r2SCAN+rVV10 predicts that the silver gold telluride Ag₃AuTe₂ in Pc has a ΔHf of -0.1 eV/atom.

r2SCAN gives the lithium indium aluminum sulfide Li₅In₂Al₃S₁₀ in C2 a net magnetization of 0.0 μB/atom.

r2SCAN predicts that Cr2S2Cl in Pnma has an atomic volume of 20 Å³/atom.

r2SCAN predicts that the barium cobalt fluoride BaCo₂F₆ in Pmmn has an atomic volume of 15 Å³/atom.

r2SCAN+U gives the barium chromium ruthenium oxide Ba₂CrRuO₆ in P3̄m1 a ΔHf of -2.4 eV/atom.

HSE06 predicts that the silver bismuth tantalum oxide Ag₂BiTaO₆ in R3̄ has a calculated bandgap energy of 1.5 eV.

HSE06+D3 predicts that NaBiO2 in Cc has a calculated direct band gap of 2.27 eV, a calculated SOC-corrected band gap of 1.99 eV, a crystallographic density Dx of 7.48 g/cm³ and an energy above the convex hull of competing phases of 36 meV atom⁻¹.

PBE gives Eu2MgAg in Amm2 an atomic volume of 31 Å³/atom.

r2SCAN gives the lanthanum manganese oxide La₃MnO in Pm3̄m a maximum local moment m_max of 4.70 μ_B, a μ0M of 0.35 T, a Fermi-level spin polarization magnitude of 2 % and an energy of the lowest non-ferromagnetic order relative to the ferromagnetic state of 29 meV per magnetic atom.

r2SCAN gives the magnesium indium tin antimonide MgIn₂SnSb₄ in I4̄ a crystallographic density Dx of 5.11 g/cm³ and an energy above the convex hull of competing phases of 5 meV atom⁻¹.

HSE06 gives the thallium strontium chromium oxide Tl₂SrCr₂O₈ in R3̄m a calculated direct band gap of 3.59 eV.

PBE gives the potassium lithium scandium antimonide K₂LiScSb₂ in Ibam a ΔHf of -0.7 eV/atom.

HSE06+D3 predicts that Cl₂O₄ in P2₁2₁2₁ has a net magnetization of 0.0 μB/atom.

HSE06 predicts that Cs2WBr6 in I4/mmm has a calculated direct band gap of 1.16 eV.

DD-RSH-CAM with spin-orbit coupling gives the cesium bismuth chloride Cs₃Bi₂Cl₉ in P3̄m1 a calculated difference between the lowest direct and fundamental band gaps (E_dir − Eg) in DD-RSH-CAM of 0.14 eV.

PBE gives NaSbSe₂ in C2/c a ΔHf of -0.7 eV/atom.

PBE predicts that the potassium gadolinium zinc sulfide KGdZnS₃ in Cmcm has a net magnetization of 0.0 μB/atom.

r2SCAN predicts that PrBS₃ in C2/c has a crystallographic density Dx of 3.54 g/cm³.

In the lab, YSeF (Pnma) shows a volume of 21.28 Å³/atom (diffraction). r2SCANh gives YSeF in Cmcm an atomic volume of 22 Å³/atom.

PBE predicts that the chromium manganese gallium carbide CrMnGaC in P6₃mc has an atomic volume of 11 Å³/atom.

HSE06 gives CsRb2ScTa2O8 in P-3m1 a calculated bandgap energy of 5.9 eV.

As measured, SiO2 (C2/c) has a formation enthalpy of -906 kJ/mol (coesite). r2SCAN0 gives coesite (SiO₂) a ΔHf of -3.1 eV/atom.

r2SCAN+rVV10 gives the rhenium chloride ReCl₄ in C2 a ΔHf of -0.9 eV/atom.

a fit to the RPA's screening (on r2SCAN's bands) predicts that the cadmium beryllium telluride CdBe₄Te₅ in I4̄ has a range-separation parameter μ of 1.20 Å⁻¹.